DFT results

We ran CHGNet 0.3.0 (machine-learned potential) on SnPb$_4$Se$_2$Te$_3$ (space group R$\bar{3}$m) (+1.5% biaxial strain in the (0001) plane) and found that its mean atomic volume is 33 Å3/atom.
We ran DFT (r2SCAN) on intermetallic Pd$_8$CuAuIn$_6$ (space group I4/mmm) (-0.5% uniaxial strain along [100]) and found that its mean atomic volume is 17 Å3/atom.
When CaAuAl (space group Pnma) is calculated with DFT (r2SCAN), the mean atomic volume is 21 Å3/atom.
When calcium bismuth oxide (Ca$_5$Bi$_2$O$_2$) (space group P4/mmm) (+2.4% biaxial strain in the (001) plane) is calculated with hybrid DFT (HSE06), the mean atomic volume is 25 Å3/atom.
We ran MEAM (force field) on hcp Co (space group P6$_3$/mmc) and found that its mean atomic volume is 11 Å3/atom. In experiments on Co (P63/mmc), the volume is 11.08 Å³/atom (diffraction).
We ran DFT (r2SCAN) on zirconium oxide (Zr$_3$O) (space group P6$_3$22) (-1.5% biaxial strain in the (11-20) plane) and found that its mean atomic volume is 18 Å3/atom. Experimentally, unstrained Zr3O (R-3c) has a volume of 17.83 Å³/atom (diffraction).
We ran DFT (PBEsol) on manganese mercury gallium carbide (Mn$_4$HgGaC$_2$) (space group P$\bar{6}$m2) and found that its mean atomic volume is 11 Å3/atom.
We ran MACE-MPA-0 (machine-learned potential) on tungsten palladium nickel germanide (WPdNi$_2$Ge$_2$) (space group P4mm) and found that its mean atomic volume is 14 Å3/atom.
When tetragonal scheelite BiVO4 (space group I41/a) is calculated with PET-OMAD-S+D3(BJ) (machine-learned potential), the mean atomic volume is 12 Å3/atom. Experimentally, BiVO4 (Pbcn) has a volume of 13.46 Å³/atom (diffraction).
We ran Stillinger-Weber (force field) on ordered Cd$_{0.25}$Hg$_{0.75}$Te (space group R3m) and found that its mean atomic volume is 34 Å3/atom.
When tetragonal TiBaO$_3$ is calculated with SevenNet-0 (machine-learned potential), the mean atomic volume is 14 Å3/atom. Experiment gives it a volume of 12.86 Å³/atom (diffraction).
When Cr2NbWN4 (space group P3m1) (+0.8% biaxial strain in the (0001) plane) is calculated with DFT (PBEsol), the mean atomic volume is 11 Å3/atom.